DFT results

InSe in C2/m by vdW-DF3-opt2 → formation energy -0.46 eV per atom; vs experiment: InSe (phase not stated): formation enthalpy -118 kJ/mol (powder, 298.15 K, uncertainty 13 kJ/mol, auxiliary data not documented, oxygen combustion calorimetry)
IrRhSi2 in P21/m, spin polarization neglected by r2SCAN meta-GGA → formation energy -0.80 eV per atom
Tl2Te3 in I41md by r2SCAN meta-GGA → formation energy -0.08 eV per atom; vs experiment: Tl2Te3 (C2/c): formation enthalpy -90.2 kJ/mol (at 298 K, by electromotive force measurements)
VBiO4 in Cmcm by DFT (PBE) → formation energy -1.80 eV per atom
cubic MnCsF3 by r²SCAN+U → formation energy -3.02 eV per atom
TlAgCd2S4 in I-4 by DFT (PBEsol) → formation energy -0.38 eV per atom
U4GdN5 in P21/m by r2SCAN meta-GGA → formation energy -1.56 eV per atom
CaMnSi2O6 in C2/c by r2SCAN meta-GGA → formation energy -2.94 eV per atom; vs experiment: formation enthalpy -2947.2 kJ/mol (clinopyroxene, 298 K)